NbWCr₂N₂ [P4/nmm, No. 129], biaxial ε∥ = -0.75%, (100) plane | PBE | cell length c: 14.56 Å | calculated density: 10.39 g/cm3 | mean NN distance: 2.057 Å | shortest N–neighbor distance in the first coordination shell: 1.970 Å | maximum distance from N to its first-shell neighbors: 2.284 Å | εzz (z normal to the (100) plane): 0.590 %
Hf5Co4Ni [P4/mmm], +3% biaxial strain in the (001) plane | PBEsol | a: 3.207 Å | cell length c: 15.04 Å | calculated density: 12.74 g/cm3 | mean NN distance: 2.717 Å | shortest Co–neighbor distance in the first coordination shell: 2.712 Å | maximum distance from Co to its first-shell neighbors: 2.723 Å
Mn₂STe [Cm, No. 8] | optB88-vdW | atomic volume: 24 Å³ per atom
Sn₂TiSiO₈ [Cmm2, No. 35] | LDA | calculated bandgap energy: 1.9 eV
palladium dioxide [I4₁/amd, No. 141], uniaxially strained by -1% along [001] | PBE | average lateral strain: 0.162 %
KLiAu₂S₂ [Amm2, No. 38], biaxial ε∥ = -0.8%, (001) plane | PET-MAD-S 1.6+D3(BJ) (machine-learned potential) | lowest Γ-point phonon frequency excluding acoustic modes (imaginary reported as negative): -141.2 1/cm
TiMo₃ [Cmmm, No. 65] | EAM (force field) | Hill shear modulus: 94.24 GPa | E_Hill: 245.8 GPa | ν_VRH: 0.304 | longitudinal sound velocity vl (polycrystalline): 6.207 km s⁻¹ | polycrystalline transverse sound velocity: 3.293 km s⁻¹ | elastic-constant Debye temperature TD: 434.5 K
tetragonal strontium disilicide, biaxial ε∥ = +1.5%, (110) plane | PET-OMat-S (machine-learned potential) | atomic volume: 23 Å³ per atom [measured: unstrained SrSi2 (I41/amd): volume = 22.63 Å³/atom (diffraction)]
CoAl2 [P-3m1], at 4 GPa | LDA | atomic volume: 13 Å³ per atom
beta-Si3N4 [P63/m], +1.6% biaxial strain in the (11-20) plane | PBEsol | calculated bandgap energy: 3.9 eV [measured: unstrained Si3N4 (amorphous): band gap = 5.0 eV (298 K)]
MgZn [P-6m2], +1.5% biaxial strain in the (0001) plane, other dimensions held | LDA | density of states within about 0.2 eV of the Fermi energy: 0.305 states/eV per atom | avg. Fermi velocity vF: 11.18 10⁵ m/s | E_strain: 2.831 meV atom⁻¹ | half-trace of the in-plane stress tensor (compression negative): 1.720 GPa
In2AsSb [P-4m2], -0.75% biaxial strain in the (100) plane | PBE | atomic volume: 33 Å³ per atom